With SevenNet-l3i5 (machine-learned potential), we obtain for orthorhombic ZnAg$_2$GeS$_2$Se$_2$ [Fmm2] a Hill shear modulus of 14.52 GPa, a polycrystalline Young's modulus (Hill) of 39.74 GPa, a polycrystalline Poisson's ratio ν (Hill average) of 0.369, a polycrystalline longitudinal sound velocity of 3.734 km/s, a transverse acoustic velocity v$_T$ in polycrystalline form of 1.703 km/s and a Θ$_D$ (elastic) of 198.5 K.
With DFT-r2SCAN, we obtain for cubic Pb$_3$SrPo$_4$ [Pm-3m] a Hill shear modulus of 22.23 GPa, a polycrystalline Young's modulus (Hill) of 55.56 GPa, an elastic constant C$_{11}$ of 99.89 GPa, an elastic constant C$_{12}$ of 5.56 GPa and an elastic constant C$_{44}$ of 12.72 GPa.
Calculations on monoclinic BiAc$_2$Li$_4$K$_2$Sb$_3$ [Cm] with PET-MAD-S 1.6 (machine-learned potential) yield a Hill shear modulus of 20.32 GPa, a polycrystalline Young's modulus (Hill) of 46.38 GPa, a polycrystalline Poisson's ratio ν (Hill average) of 0.141, a polycrystalline longitudinal sound velocity of 3.090 km/s, a transverse acoustic velocity v$_T$ in polycrystalline form of 1.997 km/s and a Θ$_D$ (elastic) of 208.1 K.
With PET-MAD-S 1.6 (machine-learned potential), we obtain for monoclinic Mg$_2$Ge$_2$P$_3$As [Pm] (ordered, space group P1, 58% unlike pairs) a Hill shear modulus of 27.18 GPa, a polycrystalline Young's modulus (Hill) of 70.76 GPa, an ω$_{max}$(Γ) of the simulation cell of 421.9 1/cm, a ΔE vs. C2 order of 66.91 meV/atom, a polycrystalline Poisson's ratio ν (Hill average) of 0.302 and a polycrystalline longitudinal sound velocity of 5.419 km/s.
With SevenNet-l3i5 (machine-learned potential), we obtain for Ru3PtGa4 [R-3m] a Hill shear modulus of 24.70 GPa, a polycrystalline Young's modulus (Hill) of 71.09 GPa, an elastic constant C$_{11}$ of 227.1 GPa, an elastic constant C$_{12}$ of 184.8 GPa, an elastic constant C$_{13}$ of 175.1 GPa and an elastic constant C$_{33}$ of 227.0 GPa.
With vdW-DF-C09, we obtain for trigonal La$_2$GeBr$_2$ [P-3m1] (at the lattice parameters of La$_2$SiBr$_2$) a Hill shear modulus of 17.43 GPa, a polycrystalline Young's modulus (Hill) of 44.56 GPa, an elastic constant C$_{11}$ of 73.00 GPa, an elastic constant C$_{12}$ of 27.86 GPa and an elastic constant C$_{13}$ of 22.75 GPa.
Calculations on Cs2Te5 [C2/m] with DFT-PBEsol yield a Hill shear modulus of 9.02 GPa, a polycrystalline Young's modulus (Hill) of 23.33 GPa, a polycrystalline Poisson's ratio ν (Hill average) of 0.293, a polycrystalline longitudinal sound velocity of 2.398 km/s and a transverse acoustic velocity v$_T$ in polycrystalline form of 1.298 km/s.
With PET-OMat-S (machine-learned potential), we obtain for monoclinic Ir$_3$RbO$_6$ [C2/m] a Hill shear modulus of 29.65 GPa, a polycrystalline Young's modulus (Hill) of 75.36 GPa, a polycrystalline Poisson's ratio ν (Hill average) of 0.271, a polycrystalline longitudinal sound velocity of 3.584 km/s, a transverse acoustic velocity v$_T$ in polycrystalline form of 2.010 km/s and a Θ$_D$ (elastic) of 258.2 K.
Calculations on cubic NiTa [Pm-3m] with EAM (force field) (remark: doubtful: the cell is unstable against strain in DFT) yield a Hill shear modulus of 34.93 GPa, a polycrystalline Young's modulus (Hill) of 97.55 GPa, an elastic constant C$_{11}$ of 162.5 GPa, an elastic constant C$_{12}$ of 154.3 GPa, an elastic constant C$_{44}$ of 97.63 GPa and a polycrystalline Poisson's ratio ν (Hill average) of 0.397.
With HSEsol, we obtain for elpasolite CrKCs$_2$F$_6$ a Hill shear modulus of 20.18 GPa, a polycrystalline Young's modulus (Hill) of 51.94 GPa, an elastic constant C$_{11}$ of 78.64 GPa, an elastic constant C$_{12}$ of 21.57 GPa, an elastic constant C$_{44}$ of 15.96 GPa and a highest spin moment of any atom of 2.563 μ_B.
Calculations on monoclinic Ge$_2$ZrSnO$_6$ [Pm] with MACE-MPA-0 (machine-learned potential) yield a Hill shear modulus of 36.89 GPa, a polycrystalline Young's modulus (Hill) of 98.41 GPa, a polycrystalline Poisson's ratio ν (Hill average) of 0.334, a polycrystalline longitudinal sound velocity of 5.388 km/s, a transverse acoustic velocity v$_T$ in polycrystalline form of 2.691 km/s and a Θ$_D$ (elastic) of 366.9 K.
Calculations on orthorhombic AlGaAsSb [Pmc2$_1$] with SG4 yield a Hill shear modulus of 32.54 GPa, a polycrystalline Young's modulus (Hill) of 82.95 GPa, a polycrystalline Poisson's ratio ν (Hill average) of 0.275, a Vickers hardness (empirical model) of 4.913 GPa, a polycrystalline longitudinal sound velocity of 4.690 km/s and a transverse acoustic velocity v$_T$ in polycrystalline form of 2.614 km/s.
Calculations on HoCsSe2 [R-3m] with PET-OMat-S (machine-learned potential) yield a Hill shear modulus of 21.64 GPa, a polycrystalline Young's modulus (Hill) of 53.77 GPa, an elastic constant C$_{11}$ of 64.80 GPa, an elastic constant C$_{12}$ of 17.62 GPa, an elastic constant C$_{13}$ of 20.02 GPa and an elastic constant C$_{33}$ of 68.67 GPa.
With SG4, we obtain for anatase-type SnO2 [I41/amd] a Hill shear modulus of 50.08 GPa, a polycrystalline Young's modulus (Hill) of 135.3 GPa, a structural energy difference relative to the Pbca form of 14.66 meV/atom, a polycrystalline Poisson's ratio ν (Hill average) of 0.350 and a polycrystalline longitudinal sound velocity of 5.995 km/s. Experimentally, SnO2 (P42/mnm) has a Young's modulus of 263 GPa (298 K) and a Poisson's ratio of 0.29 (single crystal, Voigt-Reuss-Hill average of ultrasonic elastic constants). Experimentally, SnO2 (rutile, P42/mnm) has a shear modulus of 101.8 GPa and a longitudinal speed of sound of 7.02 km/s.
With PET-OMat-S (machine-learned potential), we obtain for orthorhombic Mn$_2$CaO$_3$ [Immm] a Hill shear modulus of 65.42 GPa, a polycrystalline Young's modulus (Hill) of 167.4 GPa, an ω$_{max}$(Γ) of the simulation cell of 510.7 1/cm, a polycrystalline Poisson's ratio ν (Hill average) of 0.280, a polycrystalline longitudinal sound velocity of 6.931 km/s and a transverse acoustic velocity v$_T$ in polycrystalline form of 3.833 km/s.
With PET-OMat-S (machine-learned potential), we obtain for Mn3Al5 [Cmmm] a Hill shear modulus of 74.93 GPa, a polycrystalline Young's modulus (Hill) of 183.8 GPa, a polycrystalline Poisson's ratio ν (Hill average) of 0.227, a polycrystalline longitudinal sound velocity of 6.850 km/s, a transverse acoustic velocity v$_T$ in polycrystalline form of 4.073 km/s and a Θ$_D$ (elastic) of 560.1 K.